Simulation summary

Calculations on PbV2SnO6 [Fm-3m] with PET-OMat-S (machine-learned potential) yield a volume of 12.1 Å³/atom.
Calculations on monoclinic SnGe7 [Cm] with PBE+rVV10L yield a calculated energy band gap of 0.00 eV. In the lab, SnGe7 (alloy, Fd-3m) shows a band gap of 0.44 eV (film, 295 K, micro-photoluminescence peak of the direct band-edge emission).
Calculations on cubic Mn4Ni3Pd [Im-3m] (+3% biaxial strain in the (111) plane) with LDA yield an electronic density of states near the Fermi level (within about 0.4 eV) of 0.863 states/eV per atom, a maximum local spin moment of 3.177 μB and a mean in-plane stress (negative in compression) of 10.61 GPa.
With rigid-ion Morse (force field), we obtain for tetragonal BaTiO3 [P4mm] (-1% biaxial strain in the (001) plane) (remark: doubtful; without LO-TO splitting) a highest phonon wavenumber at q = 0 (without LO–TO splitting) of 655 cm-1. Experimentally, unstrained BaTiO3 (P4mm) has a highest zone-centre phonon of 515 cm⁻¹ (single crystal, Raman).
Calculations on tetragonal SnSi2 [I-4m2] (-1.5% biaxial strain in the (001) plane) with GFN1-xTB (tight binding) yield a strain-induced change in total energy of 3.354 meV per atom and a mean in-plane stress (negative in compression) of -1.445 GPa.
Calculations on a sheet of BiInBr6 (+2.4% biaxial strain in its plane) with LDA yield a calculated energy band gap of 2.81 eV.
Calculations on trigonal Ga5AlP4As2 [P3m1] (+1.6% uniaxial strain along [11-20]) with PBE yield a volume of 22.3 Å³/atom.
Calculations on monoclinic PtPdTe2S2 [Pm] (+1.6% biaxial strain in the (001) plane) with optB88-vdW yield an electronic density of states near the Fermi level (within about 0.2 eV) of 0.353 states/eV per atom, a strain-induced change in total energy of 2.842 meV per atom and a mean in-plane stress (negative in compression) of 1.469 GPa.
With PBE, we obtain for trigonal Ti3W3Al2C4 [P-3m1] (-1.5% biaxial strain in the (10-10) plane) an electronic density of states near the Fermi level (within about 0.4 eV) of 0.346 states/eV per atom, a strain-induced change in total energy of 7.543 meV per atom and a mean in-plane stress (negative in compression) of -6.739 GPa.
Calculations on Ca3Pb [Pm-3m] with r²SCAN (remark: doubtful) yield an electronic density of states near the Fermi level (within about 0.2 eV) of 0.142 states/eV per atom.
With HSE06, we obtain for trigonal SiGe [P-3m1] a calculated smallest direct gap of 0.701 eV.
With PBE, we obtain for monoclinic Pt7CoGeSn3 [Pm] a net spin moment of 0.00 Bohr magnetons per atom.
Calculations on tetragonal Hf4ZrN5 [I4/mmm] with PBEsol yield an electronic density of states near the Fermi level (within about 0.2 eV) of 0.305 states/eV per atom.
With LDA, we obtain for tetragonal Sr2TiNbO6 [P4/mmm] (on the lattice of Sr2ZrNbO6) a calculated energy band gap of 0.00 eV.
With PET-OMAD-S (machine-learned potential), we obtain for orthorhombic GeSi7 [Pmm2] (+1.5% shear strain between [100] and [010]) a strain-induced change in total energy of 0.525 meV per atom and a shear component of the stress tensor of 0.543 GPa.
With AM05, we obtain for tetragonal TaMoC2 [P4/mmm] (+1% uniaxial strain along [110]) a volume of 10.6 Å³/atom.